DFT results

* AuMnC2O6 (R-3): PW91 net spin moment 0.4 μB/atom
* Ti3O5 (C2/m): r2SCAN minimum first-shell distance around O 1.876 Å, d_max from O to its first coordination shell 2.177 Å
* Y2ScGaN4 (P2/m): GW (G₀W₀@PBE) calculated E_gap 1.1 eV
* Mg6LaPd (Amm2), at 1.5 GPa: PBE atomic volume 23 Å^3/atom
* FeCoNi2 (R-3m): EAM (force field) (remark: without LO-TO splitting) maximum zone-center phonon frequency (no LO-TO splitting) 308 cm-1
* ZrMn2 (P63/mmc), on the lattice of TiMn2: PBE density of states within about 0.4 eV of the Fermi energy 1.230 states/eV per atom
* spinel CoRh2O4, at 4 GPa: PW91 largest on-site spin moment 2.423 μB [experiment: CoRh2O4 (Fd-3m): ordered moment 3.11 μB (for Co, at 4 K, by neutron diffraction, on a powder)]
* ZrGa2-type TiAl2, -2.4% biaxial strain in the (001) plane: PET-OMAD-S (machine-learned potential) (remark: without LO-TO splitting) maximum zone-center phonon frequency (no LO-TO splitting) 368 cm-1
* O3-NaCrO2 (R-3m), at 5 GPa: PBEsol net spin moment 0.8 μB/atom
* CsLiTa2O6 (P4/mmm): SevenNet-l3i5 (machine-learned potential) (remark: without LO-TO splitting) maximum zone-center phonon frequency (no LO-TO splitting) 798 cm-1
* NaCuNiO2 (Pnma): PBE+U cell length a 6.168 Å, cell length b 3.027 Å, c lattice constant 13.50 Å
* Pb3CGe2 (P3m1): LDA atomic volume 27 Å^3/atom
* YSc2Ga2N5 (Immm): SevenNet-0 (machine-learned potential) polycrystalline shear modulus in the Voigt-Reuss-Hill approximation 98.32 GPa, Young's modulus (Voigt–Reuss–Hill average) 253.0 GPa
* La2NiIn8 (P4/mmm): PBE cell length a 4.725 Å, c lattice constant 12.50 Å
* CaMn2O4 (C2/c): WC net spin moment 0.0 μB/atom
* Na2Li2OSe (R3m): r2SCAN electron band mass 0.36 m0
* half-Heusler ErNiSb, -2.25% biaxial strain in the (001) plane: r2SCAN (remark: doubtful) density of states within about 0.2 eV of the Fermi energy 1.738 states/eV per atom
* graphite (C) (P63/mmc), -0.5% biaxial strain in the (0001) plane: rev-vdW-DF2 strain energy per atom 1.797 meV/atom, mean in-plane normal stress in the tension-positive convention -6.392 GPa
* Mg2HfGeO6 (R3): MACE-MPA-0 (machine-learned potential) C44 83.53 GPa, Poisson's ratio νH in the Hill approximation 0.267, longitudinal acoustic velocity (polycrystalline average) 6.545 km/s, transverse acoustic velocity vT in polycrystalline form 3.691 km/s, Debye temperature ΘD from the average sound velocity 553.0 K
* alpha-GeTe, -0.8% biaxial strain in the (0001) plane: MACE-MPA-0 (machine-learned potential) atomic volume 28 Å^3/atom [experiment: unstrained GeTe (Fm-3m): volume 27.27 Å³/atom (diffraction)]
* LiIn3 (Pm-3m): SCAN (remark: doubtful) density of states within about 0.2 eV of the Fermi energy 0.362 states/eV per atom, Fermi-surface average of vF 12.53 10⁵ m/s
* ordered Hf0.75Zr0.25O2 (P-4m2), -1.5% biaxial strain in the (100) plane: PET-MAD-S 1.6 (machine-learned potential) strain energy per atom 4.873 meV/atom, mean in-plane normal stress in the tension-positive convention -4.912 GPa
* P4As (I4/mmm): MACE-MPA-0 (machine-learned potential) C11 141.8 GPa, C12 51.54 GPa, C13 55.29 GPa, C33 195.0 GPa, C44 -7.94 GPa
* Mg3Cd3SeTe5 (P3m1), +2.4% biaxial strain in the (10-10) plane: PET-MAD-S 1.6 (machine-learned potential) atomic volume 34 Å^3/atom
* HfPtS4 (P2/m): HSE06 calculated smallest direct gap 1.841 eV
* cubic LaScO3: PBE energy difference ΔE with respect to the I4/mcm phase 147.1 meV/atom
* ordered GeS0.5Se0.5 (Pmn21), +2.4% biaxial strain in the (010) plane: rev-vdW-DF2 atomic volume 23 Å^3/atom
* 6H-SiC (P63mc), +1% biaxial strain in the (0001) plane: MACE-MPA-0 (machine-learned potential) strain energy per atom 3.736 meV/atom, mean in-plane normal stress in the tension-positive convention 5.586 GPa
* Sn5C3Ge2 (P3m1): PBEsol mass density 6.395 g/cm^3, mean nearest-neighbor separation 2.352 Å, cell length a 3.538 Å, c lattice constant 18.56 Å, first-shell ⟨d⟩ at the Sn site 2.372 Å
* NaPb3 (P4/mmm), -2.25% biaxial strain in the (110) plane: r2SCAN cell length a 4.854 Å, c lattice constant 4.894 Å, mass density 9.295 g/cm^3, mean nearest-neighbor separation 3.340 Å, minimum first-shell distance around Na 3.340 Å, d_max from Na to its first coordination shell 3.523 Å
* zinc-blende InBi: LDA (remark: doubtful) density of states within about 0.2 eV of the Fermi energy 0.083 states/eV per atom
* CoWP (Pnma), +2.4% biaxial strain in the (001) plane: PBE cell length a 5.929 Å, cell length b 3.849 Å, c lattice constant 6.631 Å, mass density 12.02 g/cm^3, mean nearest-neighbor separation 2.256 Å, minimum first-shell distance around Co 2.200 Å